- yttrium(III) bromide (R-3): r2SCAN+D4 formation energy -2.15 eV/atom; vs experiment: formation enthalpy = -845.6 kJ/mol (298 K, solution calorimetry in 4 N HX)
- KCoO₂ (P4₁2₁2): r2SCAN+rVV10 formation energy -1.47 eV/atom
- YTiGe₃ (P6₃/mmc): optB86b-vdW formation energy -0.64 eV/atom
- BaAg₂O₂ (I4₁/amd): r2SCANh formation energy -1.27 eV/atom
- Fe2O3(OH) (C2/m): r2SCAN+rVV10 formation energy -1.42 eV/atom
- LiMnVO₅ (P-1): r2SCAN+U formation energy -2.16 eV/atom
- Cs₂NaVI₆ (C2/m): r2SCAN+rVV10 formation energy -1.30 eV/atom
- 3R-WS2 (R3m): rev-vdW-DF2 formation energy -0.89 eV/atom; vs experiment: WS2 (hexagonal, P63/mmc): formation enthalpy = -259.4 kJ/mol (298 K)
- D0a NbNi₃: DFT (PBE) formation energy -0.31 eV/atom; vs experiment: formation enthalpy = -130 kJ/mol (give or take 0.049, by calorimetry)
- Co₂Pt₈As (P4/mmm): r2SCAN meta-GGA formation energy -0.12 eV/atom
- AuMo₂S₄Cl (Pmm2): r2SCAN+rVV10 formation energy -0.79 eV/atom
- Pb₄HgS₅ (Amm2): r2SCAN+rVV10 formation energy -0.57 eV/atom
- K2Li2PbO4 (P-1): r2SCAN meta-GGA formation energy -1.56 eV/atom
- BaSe11O23 (Pm): r2SCAN+rVV10 formation energy -0.92 eV/atom
- AgCu₃O₄ (R-3): r2SCAN meta-GGA formation energy -0.51 eV/atom
- Sb₄Te₃Se₃ (R3m): r2SCAN+rVV10 formation energy -0.21 eV/atom
- EuRu₂P₂ (I4/mmm): r2SCAN+rVV10 formation energy -1.08 eV/atom
- Ra₇Rh₂O₁₁ (I4/mmm): DFT (PBEsol) formation energy -2.03 eV/atom
- K2NaTlP2 (Ibam): r2SCAN+rVV10 formation energy -0.41 eV/atom
- LiRuGa₂ (Fm-3m): r2SCAN meta-GGA formation energy -0.36 eV/atom
- LiGeN2 (Pna21): HSE06 hybrid DFT formation energy 0.05 eV/atom
- Ba₃SnSiS₇ (P6₃): r2SCAN meta-GGA formation energy -1.59 eV/atom
- EuMo₂Si₂C (P4/mmm): r2SCAN meta-GGA formation energy -0.42 eV/atom
- TmAgSe₂ (P2₁2₁2₁): r2SCAN meta-GGA formation energy -1.41 eV/atom
- hafnium titanate (I-4m2): r2SCAN meta-GGA formation energy -3.52 eV/atom; vs experiment: HfTiO4 (orthorhombic alpha-PbO2 type, disordered, Pbcn): formation enthalpy = -2034 kJ/mol (powder, 298 K, oxide-melt solution calorimetry with tabulated oxide enthalpies)
- AlMoO₄ (C2/m): r2SCAN meta-GGA formation energy -2.61 eV/atom
- WMoI2Br4 (C2): r2SCAN+U formation energy -0.62 eV/atom
- Ta3W2 (I4/mmm): DFT (PBEsol) formation energy -0.09 eV/atom
- Hf₂MnCo₃ (R-3m): DFT (PBE) formation energy -0.35 eV/atom
- DyIrSn (P-62m): r2SCAN meta-GGA formation energy -0.94 eV/atom
- Fe₄(PO₄)₃(OH)₃ (C2/c): r2SCAN+U formation energy -1.98 eV/atom
- Cs₉Cr₇O₂₄ (R3): r2SCAN+U formation energy -2.04 eV/atom